r²SCAN+rVV10 gives TbCs₃F₆ (space group Fm3̄m) a cell volume per atom of 24 Å³ per atom. Experiment gives TbCs3F6 (Fm-3m) a volume of 23.53 Å³/atom (diffraction). r2SCAN predicts that the (10-14) surface of YNi6Ge4 (space group R-3m) has a vacuum work function of 4.2 eV. G0W0 with spin-orbit coupling predicts that AgMg2InS4 (space group Pmn21) has a computed bandgap energy of 3.3 eV. r2SCAN gives the Er₄S₃ (011̄8) surface (space group R3̄m) (remark: on (01−18), with the saddle 0.10 eV below the gas) a dissociative adsorption barrier of gas-phase H₂ (r2SCAN) of 0 eV. r2SCAN gives the GaV₄N₂ (001) surface (space group Cmcm) a surface energy γ of 2.0 J/m^2. r2SCAN gives ZrGe (space group Fm-3m) a net magnetization of 0.0 Bohr magnetons per atom. r2SCAN gives dilute-limit P incorporation in Hf₂BN (space group Cmcm) a ΔH_sol(P on N site) of -1.03 eV, a heat of solution of phosphorus on the nitrogen sublattice at the solubility limit of 2.04 eV and a relaxation volume of P on the N site of 13.4 Å^3. the study of adsorption in HSE06+D4 (starting from r²SCAN's structures) predicts that the Al₂Nb₃C (110) surface (space group P4₁32) has a ΔE_O* (HSE06+D4) of -1.96 eV. RPBE gives the Al₇Ag₂Ca₃ (101̄1) surface (space group R3̄m) (remark: on (10−11), next to Al and Ca) a DFT-RPBE N₂ dissociation barrier starting from the gas-phase molecule of 0.74 eV. PET-MAD predicts that the Pd₂Ta₅ (001) surface (space group I4/mmm) has an adsorption energy of intact CH₄ from a machine-learned potential, with geometries optimized by the same potential of -0.63 eV. r²SCAN+U gives VSrO₃ (space group P4/mbm) an O vacancy formation energy E_vac at the surface of 3.90 eV. r2SCAN gives ZrGeO₄ (space group P4̄2₁m) a mass density of 5.69 g cm⁻³, a decomposition energy (negative if stable) of 142 meV per atom and a cohesive energy (E_coh) of 6.12 eV/atom. r²SCAN for the defects, against the other code's G0W0 band edges gives BiTlO₃ (space group R3c) a p-type pinning level above the G0W0 valence band edge of 1.25 eV and an n-type dopability limit EC − EF (EC from one-shot GW) of 0.59 eV. r²SCAN+rVV10 gives the PdCeAs (101̄3) surface (space group P6₃/mmc) a surface energy γ of 1.4 J/m^2. r2SCAN gives HfY₅N₆ (space group C2/m) an elongation ratio of the Wulff shape of 1, a flatness of the equilibrium crystal habit of 1, a Wulff area ratio A_{hkl}/A_total for the dominant form of 67 %, a weighted surface energy γ̄ (Wulff shape) of 1.217 J/m^2, an energy of formation of a 5 nm nanocrystal of -1.822 eV/atom and a Wadell sphericity of the Wulff polyhedron of 0.81. r2SCAN gives the Sm₂As₄O₉ (100) surface (space group P1̄) a surface energy γ of 0.3 J/m^2.